{"formula": "RhLiCu₄", "sg": "F4̄3m, #216", "xc": "PET-MAD-S 1.6 (machine-learned potential)", "bulk modulus [GPa]": 129}
{"formula": "BaMgPd2Al2", "sg": "P-3m1", "xc": "PET-MAD-S 1.6 (machine-learned potential)", "energy of formation [eV per atom]": -0.67}
{"formula": "Ba₂Zn₃", "sg": "C2/m, #12", "xc": "optPBE-vdW", "volume [Å³ per atom]": 30.4}
{"formula": "ScPd₄Au", "sg": "F4̄3m, #216", "xc": "TASK", "density of states within about 0.2 eV of the Fermi level [states/eV per atom]": 0.524}
{"formula": "YSc₃O₈", "sg": "Cm, #8", "case": "(010) in-plane biaxial strain of +1.6%, no out-of-plane cell relaxation", "xc": "HSE06", "computed band gap [eV]": 5.21}
{"formula": "InGa₅Sb₃As₃", "sg": "P3m1, #156", "xc": "r²SCAN", "volume [Å³ per atom]": 26.8}
{"formula": "CaZn₂SnSi", "sg": "I4̄m2, #119", "xc": "r²SCAN", "energy of formation [eV per atom]": -0.20}
{"formula": "BaNb₂O₆", "sg": "C2/m, #12", "case": "under uniaxial strain of -2.4% in the [001] direction, other dimensions fixed", "xc": "HSE06", "computed smallest direct gap [eV]": 5.154, "energy relative to the unstrained cell [meV/atom]": 4.221, "uniaxial stress, positive in tension [GPa]": -3.760, "measured": "unstrained BaNb2O6 (C2221): band gap = 3.77 eV (powder, diffuse reflectance)"}
{"formula": "Ti₂MoZr₆N₃", "sg": "C2/m, #12", "case": "-3% axial strain in the [010] direction", "xc": "GGA-PBEsol", "density of states within about 0.4 eV of the Fermi level [states/eV per atom]": 0.718, "energy relative to the unstrained cell [meV/atom]": 5.930, "uniaxial stress, positive in tension [GPa]": -3.833}
{"formula": "TiCu₂Al", "sg": "P2/m, #10", "xc": "r²SCAN", "lattice constant a [Å]": 4.687, "lattice constant b [Å]": 2.607, "lattice constant c [Å]": 4.943, "density [g/cm³]": 6.016, "mean distance to the nearest neighbour [Å]": 2.607, "β of the conventional cell [°]": 112.6}
{"formula": "Hf₂PtPd", "sg": "Cmmm, #65", "xc": "vdW-DF-cx", "remark": "doubtful: it includes the strain energy of another functional's geometry", "energy of formation [eV per atom]": -0.82}
{"formula": "IrNiGeSi", "sg": "Pmc21", "xc": "SevenNet-0 (machine-learned potential)", "remark": "doubtful: it relaxed to a cell whose proportions differ from the given one's by over 8%; without LO-TO splitting", "top optical phonon [cm⁻¹]": 356}
{"formula": "MgZn5Se2Te4", "sg": "P3m1", "xc": "PET-OMAD-S (machine-learned potential)", "bulk modulus [GPa]": 49}
{"formula": "ordered LaYP₀.₅Sb₀.₅Bi", "sg": "P2/m, #10", "case": "(100) in-plane biaxial strain of +2.4%, no out-of-plane cell relaxation", "xc": "optB88-vdW", "density of states within about 0.2 eV of the Fermi level [states/eV per atom]": 0.146}
{"formula": "HgGa₄As₄S", "sg": "R3m, #160", "xc": "GGA-PBEsol", "energy of formation [eV per atom]": -0.31}
{"formula": "B2Ga2Al3As7", "sg": "R3m", "xc": "r²SCAN", "energy of formation [eV per atom]": -0.25}
{"formula": "HfPtSi", "sg": "Pnma, #62", "xc": "PET-OMAD-S (machine-learned potential)", "remark": "without LO-TO splitting", "top optical phonon [cm⁻¹]": 381}
{"formula": "Ta₄W", "sg": "R3̄m, #166", "xc": "PET-OMat-S (machine-learned potential)", "volume [Å³ per atom]": 17.8}
{"formula": "K2Te5", "sg": "C2/m", "xc": "HSE06", "computed smallest direct gap [eV]": 0.988}
{"formula": "NbW₄", "sg": "I4/m, #87", "xc": "optB88-vdW", "volume [Å³ per atom]": 16.5}
{"formula": "WTe2", "sg": "R3m", "case": "+3% biaxial strain in the (0001) plane, other dimensions held", "xc": "HSE06", "computed band gap [eV]": 0.88, "measured": "WTe2 (1T', 6-layer polytype): band gap = 0.06 eV (quantum spin Hall monolayer on bilayer graphene/6H-SiC, ARPES)"}
{"formula": "ordered Ga₀.₇₅Al₀.₂₅P₀.₂₅As₀.₇₅", "sg": "Pmm2, #25", "case": "+1% biaxial strain parallel to (001)", "xc": "GFN1-xTB (tight binding)", "energy relative to the unstrained cell [meV/atom]": 1.189, "mean in-plane stress, positive in tension [GPa]": 0.824}
{"formula": "PbTe", "sg": "P6₃/mmc, #194", "case": "under uniaxial strain of +1.6% in the [112̄0] direction, other dimensions fixed", "xc": "PBEsol0", "computed band gap [eV]": 0.91, "measured": "unstrained PbTe (Fm-3m): band gap = 0.29 eV (bulk)"}
{"formula": "RbSbO₂", "sg": "C2/c, #15", "xc": "MACE-MPA-0 (machine-learned potential)", "volume [Å³ per atom]": 22.3}
{"formula": "Ag₂InSnSb₂", "sg": "R3m, #160", "case": "-0.75% axial strain in the [0001] direction", "xc": "GGA-PBEsol", "lowest optical phonon at the zone centre (negative if imaginary) [cm⁻¹]": 34.79}
{"formula": "Ge2C", "sg": "I-4m2", "xc": "HSE06", "volume [Å³ per atom]": 15.0}
{"formula": "Ca3MgSe4", "sg": "Pm-3m", "xc": "PET-OMAD-S (machine-learned potential)", "volume [Å³ per atom]": 24.1}
{"formula": "SrCdSbH", "sg": "P3m1", "case": "on the lattice of SrZnSbH", "xc": "DD-r2SCANH", "computed smallest direct gap [eV]": 2.637}
{"formula": "CsK₂BiF₆", "sg": "R3, #146", "case": "P = 1.5 GPa", "xc": "r²SCAN", "lowest optical phonon at the zone centre (negative if imaginary) [cm⁻¹]": 62.54, "mean electronic relative permittivity": 2.235, "long-wavelength refractive index (mean over directions)": 1.495, "birefringence (extraordinary less ordinary index)": -0.024}
{"formula": "Sc₃Ru₃Ge₂Si", "sg": "P6̄2m, #189", "xc": "r²SCAN", "volume [Å³ per atom]": 15.8}
{"formula": "SrMgAu₂Si₂", "sg": "P3̄m1, #164", "xc": "HSE06", "volume [Å³ per atom]": 20.3}
{"formula": "Sr4Te3", "sg": "R-3m", "case": "-1% uniaxial strain along [11-20]", "xc": "r²SCAN", "lowest optical phonon at the zone centre (negative if imaginary) [cm⁻¹]": 37.74}